Computed values

HSE run on zinc-blende mercury sulfide, Co on the Hg site (Co(Hg)), substitution level 1/16 finished: computed largest spacing between adjacent energy levels near the Fermi level = 0.511 eV, computed highest occupied to lowest unoccupied eigenvalue gap = 0.511 eV, total spin moment m_s of the cell = 3 μ_B, largest local spin magnetic moment μ_spin = 2.552 μ_B; vs experiment: HgS (F-43m): optical gap = 0.54 eV (film, absorption edge from transmission and reflection)